Calculations on trigonal rubidium hexafluorogermanate with HSE06@PBE yield a calculated minimum direct energy gap of 8.092 eV.

With HSE06@PBE, we obtain for ordered In0.25Ga0.75Se0.75S0.25 [P3m1, #156] (under biaxial strain of -2% in the (0001) plane) a calculated minimum direct energy gap of 1.897 eV.

Calculations on ordered W0.5Mo0.5Se2 [P-6m2, #187] (under 4.5 GPa) with B3LYP yield a calculated minimum direct energy gap of 2.383 eV. Experiment gives W0.5Mo0.5Se2 (alloy, P63/mmc) at ambient pressure a smallest direct gap of 1.56 eV (optical absorption at room temperature).

Calculations on AgNbO3 [P4/mbm] (-2% biaxial strain in the (001) plane) with PBEsol yield a calculated minimum direct energy gap of 0.748 eV. Experimentally, unstrained AgNbO3 (Pbcm) has a band gap of 2.8 eV (polycrystal, UV-vis absorption).

With GW (G₀W₀@PBE), we obtain for wurtzite LiBr [P63mc] (-4.5% uniaxial strain along [1-100], other dimensions held) a calculated minimum direct energy gap of 7.427 eV. In experiments on unstrained LiBr (Fm-3m), the band gap is 7.9 eV.

With WC, we obtain for ordered SrZr0.5Ti0.5O3 [P4/mmm, #123] a calculated minimum direct energy gap of 2.392 eV.

Calculations on Cd2STe [P-4m2] with PBE yield a calculated minimum direct energy gap of 0.445 eV.

Calculations on ordered SnS0.6Se1.4 [Cm, #8] (sheared by +2.25% between the [010] and [100] axes) with HSE06@PBE yield a calculated minimum direct energy gap of 1.271 eV.

Calculations on nitratine (NaNO3) [R-3c] (at 4 GPa) with PBEsol yield a calculated minimum direct energy gap of 3.342 eV.

With r2SCAN, we obtain for TiSi3O8 [P-4m2, #115] (in the unit cell of GeSi3O8) a calculated minimum direct energy gap of 5.080 eV.

With WC, we obtain for GaAlN2 [P4/mmm] a calculated minimum direct energy gap of 1.946 eV.

With PBE, we obtain for HfTiZr2S8 [C222] (-1.5% biaxial strain in the (100) plane) (remark: doubtful: the gap is so narrow that the bands may be crossed or inverted) a calculated minimum direct energy gap of 0.093 eV.

Calculations on 15R-zinc(II) sulfide with HSE06 yield a calculated minimum direct energy gap of 3.260 eV. In experiments on ZnS (sphalerite, F-43m), the band gap is 3.67 eV.

With HSE06, we obtain for In3PAs2 [P3m1, #156] a calculated minimum direct energy gap of 0.486 eV. Measurements on In3PAs2 (alloy, F-43m) find a band gap of 0.7 eV (0 K, transmission edge and photoluminescence).

Calculations on ordered AlAs0.5Sb0.5 [P3m1, #156] with GW (G₀W₀@PBE) yield a calculated minimum direct energy gap of 0.730 eV.

Calculations on Zn2STe [R3m] (+1.5% uniaxial strain along [0001]) with HSE06 yield a calculated minimum direct energy gap of 1.164 eV.

With HSEsol, we obtain for HfSn3O8 (hafnium tin oxide) [P2, #3] (in the unit cell of HfTi3O8) a calculated minimum direct energy gap of 4.714 eV.

With PBE0@PBE, we obtain for ordered InSe0.5S0.5 [P-6m2, #187] a calculated minimum direct energy gap of 1.850 eV.

Calculations on LN (LiNbO3) [C2/m, #12] with PBE0@PBE yield a calculated minimum direct energy gap of 6.444 eV. In the lab, LiNbO3 (R3c) shows a smallest direct gap of 4.12 eV (optical absorption).

With LDA, we obtain for ordered W0.75Mo0.25S2 [P-6m2, #187] (uniaxial strain ∥ [1-100]: -0.5%) a calculated minimum direct energy gap of 1.477 eV. Experimentally, W0.75Mo0.25S2 (alloy, P63/mmc) has a band gap of 2.27 eV (1 layer, 300 K, scanning tunnelling spectroscopy).

Calculations on NaCu3O2 [R-3m] with r²SCAN+D4 yield a calculated minimum direct energy gap of 1.530 eV.

Calculations on CdSnO2 (cadmium tin oxide) [P4/nmm, #129] (under 1.5 GPa) with rVV10 yield a calculated minimum direct energy gap of 1.371 eV.

Calculations on caustic soda (NaOH) [R3m, #160] with r²SCAN+D4 yield a calculated minimum direct energy gap of 4.425 eV.

With HSE06, we obtain for ordered MoSSe0.25Te0.75 [Pm, #6] a calculated minimum direct energy gap of 1.515 eV.

Calculations on BiIr2NbS8 (bismuth iridium niobium sulfide) [Pmn2_1, #31] (under biaxial strain of +1% in the (001) plane) with PBE0 (remark: doubtful: the step to a band edge, which was taken from another method's bands, may not hold here) yield a calculated minimum direct energy gap of 1.565 eV.

With HSE06, we obtain for Ge9Si [I-4m2] (-2.4% biaxial strain in the (001) plane) (remark: doubtful: the k-mesh, or the interpolation on it, may be too coarse) a calculated minimum direct energy gap of 1.180 eV.

Calculations on beta-tin(IV) nitride (initial symmetry P63/m) with HSEsol yield a calculated minimum direct energy gap of 1.296 eV. Experiment gives Sn3N4 (γ, spinel, Fd-3m) a band gap of 1.55 eV.

Calculations on ordered Sn0.5Ge0.25Si0.25O2 [Cmmm, #65] (uniaxial strain ∥ [001]: +1.2%) with GW (G₀W₀@PBE) yield a calculated minimum direct energy gap of 3.088 eV.

Calculations on hafnium dioxide (HfO2) [P3_121, #152] with LDA yield a calculated minimum direct energy gap of 4.439 eV. In experiments on HfO2 (phase not stated), the smallest direct gap is 5.9 eV.

With HSE06@PBE, we obtain for ordered W0.25Mo0.75Se2 [P-6m2, #187] (uniaxial strain ∥ [1-100]: +1%) a calculated minimum direct energy gap of 1.942 eV.

With GLLB-SC, we obtain for ordered Hf0.25Zr0.75O2 [P-4m2, #115] (uniaxial ε_[110] = +2.4%, ε⊥ = 0) a calculated minimum direct energy gap of 7.101 eV.

With HSE06@PBE, we obtain for ZrO2 [P42/nmc] (at 4 GPa) a calculated minimum direct energy gap of 6.166 eV. Experimentally, ZrO2 (tetragonal, P42/nmc) has a smallest direct gap of 5.87 eV (film, nanostructure, 5 nm layers in Al2O3 nanolaminate, Al2O3 absorption subtracted, optical transmission and reflection).